Computed values

Crystal & Symmetry & Case & measured & Functional & Remark & Result \\
\hline
TiNb2CN2 & P-3m1, No. 164 & - & - & DFT-PBEsol & - & volume 10.3 Å³ per atom \\
Sn3SiO8 & Cmmm & - & - & DFT-PBE & - & density 6.242 g/cm³; mean distance to the nearest neighbour 1.928 Å; lattice constant a 6.607 Å; lattice constant b 6.622 Å; lattice constant c 6.229 Å; mean distance from the Si site to its 6 nearest neighbours 1.844 Å \\
Sr2HfTiO6 & Amm2, No. 38 & relaxed from orthorhombic Amm2 & - & DFT-PBEsol & - & mean electron effective mass 2.92 electron masses \\
PMN & P-3m1, No. 164 & - & - & DFT (r2SCAN) & - & hole mass (harmonic mean over directions) 0.489 m_e \\
Ba2SrSO6 & Fm-3m, No. 225 & - & - & GW (G₀W₀@PBE) & - & calculated band gap 5.71 eV \\
ordered MoSe0.25Te1.75 & Pm, No. 6 & biaxial ε∥ = +3%, (001) plane & - & GLLB-SC & - & mean electron effective mass 0.70 electron masses \\
TbCr9Cd2 & P4/mbm, No. 127 & - & - & DFT-PBE & - & volume 15.0 Å³ per atom \\
Na2YAuF6 & Fm-3m, No. 225 & - & - & DFT-PBE & - & lowest optical phonon at the zone centre (negative if imaginary) -125.5 cm⁻¹ \\
LaYO3 & P3m1 & - & - & BLYP & - & volume 15.8 Å³ per atom \\
InNaO & P4/mmm, No. 123 & biaxial ε∥ = +0.75%, (001) plane & - & DFT-PBE & - & strain normal to the (001) plane -0.127 % \\
C11b TaNi2 & - & external pressure of 15 GPa & - & DFT-PBEsol & doubtful: differences from other cells or methods may come from unequal k-meshes, smearings or other settings & lowest optical phonon at the zone centre (negative if imaginary) 195.3 cm⁻¹ \\
zirconium(III) bromide & P63/mcm, No. 193 & biaxial ε∥ = +2.4%, (11-20) plane & - & r²SCAN+rVV10 & doubtful & density of states within about 0.2 eV of the Fermi level 0.320 states/eV per atom \\
Ag2MnN2 & P-3m1, No. 164 & - & - & DFT-PBEsol & without LO-TO splitting & highest zone-center phonon frequency 560 cm⁻¹ \\
SrTiO3 & Pm-3m & at 20 GPa & SrTiO3 (cubic perovskite, Pm-3m) at ambient pressure: highest zone-centre phonon 546.1 cm⁻¹ (single crystal, 300 K, FTIR reflectivity) & DFT-PBEsol & without LO-TO splitting & highest zone-center phonon frequency 650 cm⁻¹ \\
Ga3Al2AsSb4 & Imm2 & - & - & DFT-PBEsol & - & lattice constant a 4.282 Å; lattice constant b 4.284 Å; lattice constant c 30.16 Å; density 4.954 g/cm³; mean distance to the nearest neighbour 2.607 Å; shortest distance from Sb to its first shell of neighbours 2.633 Å \\
MgGe2WO5 & P3m1 & - & - & rVV10 & doubtful & density of states within about 0.2 eV of the Fermi level 0.331 states/eV per atom \\